Formula	Symmetry	System	Method	Remark	Volume [Å³/atom]	measured
Zn2SrK2S4	C2/m	-	r2SCAN	-	26	-
Mo3CrV6	Amm2	-	r2SCAN	-	14	-
SrLaIr4	F-43m	-	HISS	-	19	-
Al2Ga2Sr2TeS7	Cm	uniaxially strained by -1.2% along [100]	r2SCAN	-	25	-
Ta5V	Cmmm	+2.25% biaxial strain in the (010) plane	r2SCAN	-	18	-
NbLuGe4	Amm2	-	PET-OMAD-S (machine-learned potential)	-	18	-
SrLaAg2Sn2	P-3m1	-	r2SCAN+SOC	-	28	-
δ′-niobium nitride	P63/mmc	-	PBEsol	-	10	volume = 10.55 Å³/atom (diffraction)
CeCuGe	P63/mmc	-0.8% biaxial strain in the (0001) plane	HSE06	-	21	unstrained CeCuGe (P63/mmc): volume = 21.28 Å³/atom (diffraction)
Hf2SbS	R3m	-	OFR2	-	20	-
rock salt magnesium selenide	Fm-3m	uniaxially strained by -4.5% along [111]	PBEsol	-	20	-
SrGeO3 (strontium germanate)	Pm-3m	at a pressure of 10 GPa	AFQMC	-	10	SrGeO3 (C2/c) at ambient pressure: volume = 15.91 Å³/atom (293 K, diffraction)
ZnCd3Mg2Te6	C222	-	PET-OMAD-S (machine-learned potential)	-	33	-
V2Nb5	R-3m	-	TM	-	17	-
FeInF6	P-1	-	HSE06	-	15	-
AlInNa2Se4	I-4	-	r2SCAN	-	28	-
GeSiCSn	Cc	-	PET-MAD-S 1.6+D3(BJ) (machine-learned potential)	-	18	-
CMo2	P-3m1	-	HSE06	-	12	-
AlCuMg	Cmcm	-	EAM (force field)	-	17	-
CuTaHf2	P4/mmm	-	PBEsol	-	18	-
B20 AlPd	-	-1% (001) biaxial strain	MEAM (force field)	-	13	-
RhMgTlI6	P312	-	r2SCAN+D3(BJ)-ATM+SOC	-	37	-
NbF4 (niobium tetrafluoride)	I4/mmm	uniaxially strained by +2% along [100]	vdW-DF-cx	-	14	-
LaCuOSe (lanthanum copper oxyselenide)	P4/nmm	-	PBEsol	-	17	volume = 18.19 Å³/atom (diffraction)
Mo2Ti2SSe7	P3m1	-	GFN1-xTB (tight binding)	doubtful: it relaxed to a cell whose proportions differ from the given one's by over 8%	20	-
Hf2Si (dihafnium silicide)	I4/mcm	+1.2% (001) biaxial strain	PBEsol	-	18	-
Cu2SrS2	P-3m1	-	PBEsol+D3	-	17	-
Y2CN2O2	P-3m1	-3% biaxial strain in the (0001) plane	PBEsol	-	13	-
Te5Se3O16	Pm	-	r2SCAN+D3(BJ)	-	15	-
Au2CuSn	R3m	-0.5% biaxial strain in the (10-10) plane	SG4	-	18	-
ZrTaMoSi6	P2	-	r2SCAN	-	15	-
SnPbC2Si8	P1	-	HISS	-	18	-